DFT results

With PBE+D3(BJ), we obtain for VW$_{3}$S$_{2}$Se$_{6}$ (Pm) a volume of 18.9 Å^3/atom. In experiments on RuTe2 (Pa-3), the volume is 21.75 Å³/atom (diffraction). Calculations on RuTe2 (Pa-3) with r2SCAN meta-GGA yield a volume of 22.3 Å^3/atom. With LAK, we obtain for Zr4CoIr3Sb4 (P-43m) a volume of 21.2 Å^3/atom. With DFT (PBE), we obtain for Fe3O2F4 (Pmn21) (remark: not the ground state) a volume of 11.9 Å^3/atom. When unstrained ZnTe (F-43m) is measured, the volume is 28.22 Å³/atom (diffraction). With SCAN, we obtain for ZnTe (ε$_{biax}$ = +0.75% in the (001) plane) a volume of 28.1 Å^3/atom. With PBE+D3(BJ), we obtain for WMoSe$_{3}$Te (P3m1) a volume of 20.8 Å^3/atom. Calculations on Ge$_{8}$Si$_{7}$C (Cm) (-2.4% axial strain in the [001] direction) with PET-OMat-S (machine-learned potential) yield a volume of 20.1 Å^3/atom. With vdW-DF-C09, we obtain for ZnSiN$_{2}$ (R3m) a volume of 10.6 Å^3/atom. Experimentally, Pt2Si (I4/mmm) has a volume of 15.49 Å³/atom (diffraction). With DFT (PBE), we obtain for Pt$_{2}$Si (Pnma) a volume of 15.0 Å^3/atom. In experiments on unstrained Zn3P2 (P42/nmc), the volume is 18.59 Å³/atom (diffraction). Calculations on tetragonal Zn$_{3}$P$_{2}$ (+0.8% axial strain in the [100] direction) with SevenNet-l3i5 (machine-learned potential) yield a volume of 19.0 Å^3/atom. With DFT (PBE), we obtain for Sr$_{2}$HfSnO$_{6}$ (P4/mmm) a volume of 14.0 Å^3/atom. Measurements on CuNbO3 (C2/m) find a volume of 13.54 Å³/atom (diffraction). Calculations on CuNbO$_{3}$ (R3c) with SevenNet-0 (machine-learned potential) yield a volume of 11.5 Å^3/atom. With DFT (PBE), we obtain for In$_{5}$Sb$_{4}$As (Imm2) a volume of 35.1 Å^3/atom. In the lab, Pt3Mn (Pm-3m) shows a volume of 14.83 Å³/atom (diffraction). Calculations on L12 Pt3Mn (Pm-3m) (spins alternating (001) planes) with DFT (PBE) yield a volume of 15.1 Å^3/atom. In experiments on Li2RhAl (F-43m), the volume is 13.57 Å³/atom (diffraction). Calculations on Li2RhAl (F-43m) with vdW-DF yield a volume of 14.1 Å^3/atom. Calculations on BaPbTi2O6 (I4mm) with DFT (PBEsol) yield a volume of 12.7 Å^3/atom. Calculations on LiCd (Pm-3m) with revPBE yield a volume of 18.9 Å^3/atom. With DFT (PBE), we obtain for Pb$_{2}$HfSnO$_{6}$ (P4/mmm) (at a pressure of 5 GPa) a volume of 13.8 Å^3/atom. With PET-OMat-S+D3(BJ) (machine-learned potential), we obtain for HfZrO4 (Pc) (+1.5% biaxial strain in the (001) plane) a volume of 11.8 Å^3/atom. With PET-OMat-S (machine-learned potential), we obtain for Ga$_{2}$AlAs$_{3}$ (Cc) a volume of 23.7 Å^3/atom. With DFT-LDA, we obtain for TaP (P-6m2) (ε$_{biax}$ = +1.2% in the (0001) plane) a volume of 15.4 Å^3/atom. When unstrained NiSi (Pnma) is measured, the volume is 12.15 Å³/atom (diffraction). With PET-OMAD-S (machine-learned potential), we obtain for MnP-type NiSi (Pnma) (ε$_{biax}$ = +2.4% in the (100) plane) a volume of 12.1 Å^3/atom. When Te (P3221) is measured, the volume is 33.94 Å³/atom (diffraction). Calculations on trigonal Te (P3221) with PET-OMat-S (machine-learned potential) (remark: doubtful: it relaxed to a cell whose proportions differ from the given one's by over 8%) yield a volume of 35.2 Å^3/atom. Calculations on Hg$_{2}$STe (P3m1) with Stillinger-Weber (force field) yield a volume of 29.0 Å^3/atom.